Task: estimate the PBEsol+DMFT at 600 K with a fixed double counting, paramagnetic result for ScVGe in P4/nmm (double counting: fixed, bands: pbesol, kelvin: 600).
Answer: paramagnet's gap by DMFT 0.0 eV, mass enhancement by DMFT 1.14, electronic heat capacity coefficient γ by DMFT, per formula unit 13.0 mJ/(mol K²), paramagnet's largest lasting local moment along one axis by DMFT 0.28 μB and largest instantaneous local moment along one axis by DMFT 1.90 μB

Q: What does r²SCAN give for tetragonal MnCuBi in No. 129?
A: The bulk modulus is 60 GPa.

Task: estimate the r²SCAN result for monoclinic Tl2W2O7 in No. 14.
Answer: volume 15 Å³/atom

Task: estimate the r²SCAN result for Ti2Co3RhIn2 in P-4m2.
Answer: volume 15 Å³/atom

Task: estimate the r²SCAN result for hexagonal Ti7Si3 in No. 186.
Answer: density 4.33 g/cm³, energy above competing phases 81 meV/atom, cohesive energy 5.24 eV/atom and states at Fermi level 0.75 per eV per atom

Task: estimate the r²SCAN result for rhombohedral ScTi4Co3Pd12 in No. 160 (remark: the magnetic order is undecided).
Answer: largest atomic moment 1.62 μB, magnetisation 0.12 T, size of the spin polarisation at Fermi level 72 % and lead of parallel spins over the best other order 2 meV per magnetic atom

Q: What does r²SCAN give for orthorhombic NaCoMn2S4 in No. 31?
A: The volume is 22 Å³/atom.

Task: estimate the HSE result for tetragonal Rb2CaMn4P4 in No. 139.
Answer: calculated least direct gap 1.33 eV

Task: estimate the r²SCAN result for triclinic RbNdTa2O6 in No. 1.
Answer: formation energy -3.0 eV/atom

Task: estimate the r²SCAN result for orthorhombic MnCoAl2 in No. 74.
Answer: largest atomic moment 3.26 μB, magnetisation 0.00 T, size of the spin polarisation at Fermi level 0.00 % and lead of parallel spins over the best other order -25.2 meV per magnetic atom

Task: estimate the r²SCAN result for cubic Cr3Sb in No. 223.
Answer: bulk modulus 75 GPa

Q: What does r2SCAN+U give for monoclinic SrCoO2F in No. 4 (no spin)?
A: The density is 5.23 g/cm³.

Task: estimate the r²SCAN result for Nd2PdPb in Pnma (remark: 4f moments left out; the magnetic order is undecided).
Answer: largest atomic moment 0.07 μB, magnetisation 0.04 T, size of the spin polarisation at Fermi level 32 % and lead of parallel spins over the best other order 3 meV per magnetic atom

Q: What does r²SCAN give for CoSi in Pnma?
A: The formation energy is -0.4 eV/atom.
In experiments on CoSi (P213), the formation enthalpy is -95.9 kJ/mol (298 K).

Task: estimate the r²SCAN result for the triclinic Na4Ni5O10 (10-3) surface in No. 2.
Answer: surface energy 0.7 J/m2

Task: estimate the r2SCAN+U result for orthorhombic Mg2FeGaMo2O8 in No. 44.
Answer: largest atomic moment 3.77 μB, magnetisation 0.00 T and lead of parallel spins over the best other order -225 meV per magnetic atom

Q: What does HSE give for tetragonal Ba2Nd2Cu2Ti2O11 in No. 123 (remark: 4f levels left out)?
A: The calculated band gap is 2.7 eV.

Task: estimate the r²SCAN result for triclinic Zn3MoO5 in No. 1.
Answer: formation energy -1.7 eV/atom

Q: What does r2SCAN+U give for orthorhombic MoSbO4 in No. 33?
A: The density is 5.77 g/cm³ and the energy above competing phases is 41 meV/atom.

Q: What does r²SCAN give for the (100) surface of Sc3ZrO6 in P21/m?
A: The surface energy is 1.5 J/m2.

Task: estimate the r2SCAN+rVV10 result for αII-VO(PO4).
Answer: volume 11 Å³/atom
In experiments on VO(PO4) (Pnma), the volume is 11.87 Å³/atom (diffraction).

Q: What does diffusion Monte Carlo on cohesion (with LDA's fixed nodes) give for monoclinic Sc2S3 in No. 12?
A: The cohesive energy by diffusion Monte Carlo is 5.42 eV per atom.
In the lab, Sc2S3 (Fddd) shows a cohesive energy of 5.71 eV per atom (heats of formation).

Task: estimate the r2SCAN+DMFT at 600 K, paramagnetic result for cubic Ba4Mo3TcO12 in No. 229 (double counting: following, bands: r2scan, kelvin: 600).
Answer: paramagnet's gap by DMFT 0.0 eV, lasting local moment by DMFT 1.75 μB and instantaneous local moment by DMFT 2.3 μB

Task: estimate the r²SCAN result for monoclinic Fe2TaAl in No. 8 (remark: the magnetic order is undecided).
Answer: largest atomic moment 3.02 μB, magnetisation 0.00 T, size of the spin polarisation at Fermi level 0.00 % and lead of parallel spins over the best other order -19 meV per magnetic atom

Q: What does r2SCAN+U give for Sr3FeSbO7 in I4mm?
A: The density is 5.58 g/cm³ and the energy above competing phases is 36 meV/atom.

Task: estimate the r2SCAN+U result for triclinic Ag2Fe2ZrO5 in No. 1.
Answer: largest atomic moment 3.95 μB, magnetisation 0.03 T, size of the spin polarisation at Fermi level 56 % and lead of parallel spins over the best other order -61 meV per magnetic atom

Task: estimate the GGA-PBEsol result for orthorhombic LiCa4Ni3N4 in No. 49 (remark: the magnetic order is undecided).
Answer: largest atomic moment 0.21 μB, magnetisation 0.00 T, size of the spin polarisation at Fermi level 0.00 % and lead of parallel spins over the best other order -1 meV per magnetic atom

Q: What does r2SCAN+rVV10 give for monoclinic In2Ge2Te5 in No. 11?
A: The formation energy is -0.2 eV/atom.

Q: What does r2SCAN+rVV10 give for tetragonal MnBi in No. 129?
A: The volume is 29 Å³/atom.
In the lab, MnBi (P63/mmc) shows a volume of 24.50 Å³/atom (diffraction).

Q: What does r2SCAN+rVV10 give for trigonal ScCr2As2 in No. 164?
A: The largest atomic moment is 3.01 μB, the magnetisation is 0.00 T and the size of the spin polarisation at Fermi level is 0.00 %.

Task: estimate the r²SCAN result for orthorhombic YAl3N4 in No. 26.
Answer: formation energy -1.7 eV/atom

Task: estimate the r2SCAN+U+rVV10 result for BiCo2GaO5 in P21/c.
Answer: volume 11 Å³/atom